DFT results

Formula	Space group	System	measured	Method	Result
Si2C2H3Cl5	P-1, No. 2	-	-	DFT (r2SCAN)	shear modulus of elasticity 2 GPa; Young's modulus 6 GPa
Cu2PdTi2	P4/nmm, No. 129	-	-	DFT (r2SCAN)	net magnetization 0.00 Bohr magnetons per atom
MnPdAs	Pnma	-	-	DFT (r2SCAN)	largest local moment 4.08 Bohr magnetons; magnetisation μ0M 0.97 T; modulus of the electron spin polarization P(EF) 89 %; energy by which FM order is favored over the best competing order 36 meV per magnetic atom
YAsS4	P-1, No. 2	-	-	r2SCAN+rVV10	first-step mass loss due to S release 5.5 %
Al2Ir3Ti3	P4/mmm, No. 123	-	-	DFT-PBEsol	heat of formation -0.78 eV atom⁻¹
AlGeS	R-3m, No. 166	-	-	AFQMC on cohesion (with the RPA's size correction)	cohesive energy from auxiliary-field quantum Monte Carlo 4.24 eV atom⁻¹; proportion of the cohesion energy arising from correlation effects 37.4 %
RuGaO4	P21/c, No. 14	u: 3.4, j: 0.41, double counting: following, bands: r2scan, kelvin: 400	-	r2SCAN+DMFT at 400 K with U = 3.4 eV and J = 0.41 eV	DMFT magnetic-ion character of the band-edge states (lesser of the two edge values, 0 if there is no gap or a broad band defines it) 0.00 %
GaCoFe3(10-10) slab	R-3m, No. 166	-	-	DFT (r2SCAN)	work function 4.15 eV
CaMnTi8(PO4)12	R-3	-	-	r2SCAN+U	shear modulus of elasticity 55 GPa; Young's modulus 136 GPa
ZnMo6Si(221) slab	Pm-3, No. 200	-	-	DFT (r2SCAN)	work function 4.12 eV
Li3ScB2O6	P21/c, No. 14	compare: elements	volume = 9.69 Å³/atom (293 K, diffraction)	DFT-PBEsol	volume calculated with the PBEsol functional 9.56 Å³/atom; PBEsol formation energy -2.648 eV atom⁻¹
Cs2Ta3Br9	C2/m	-	-	hybrid DFT (HSE06)	calculated minimum direct energy gap 1.91 eV; calculated E_gap with SO coupling 1.78 eV
PtGeS	Pca21, No. 29	-	-	a photovoltaic cell's simulation (drift-diffusion, with HSE06's gap and AMSET on r2SCAN's bands)	PCE under solar illumination 8.8 %; solar cell fill factor in sunlight 78 %; Isc per watt of incident sunlight 145 mA/W; open-circuit voltage under solar illumination 0.77 V
Ir2ScSi2(116) slab	I4/mmm, No. 139	-	-	DFT (r2SCAN)	work function 4.38 eV
zinc-blende gallium(III) arsenide	F-43m, No. 216	-	cohesive energy = 3.25 eV per atom (zincblende)	AFQMC on cohesion (with the RPA's size correction)	cohesive energy from auxiliary-field quantum Monte Carlo 3.40 eV atom⁻¹; proportion of the cohesion energy arising from correlation effects 49 %
NiTh2Si2	C2/m, No. 12	-	-	the RPA on the volume (on r2SCAN's orbitals)	RPA equilibrium volume 21.31 Å³/atom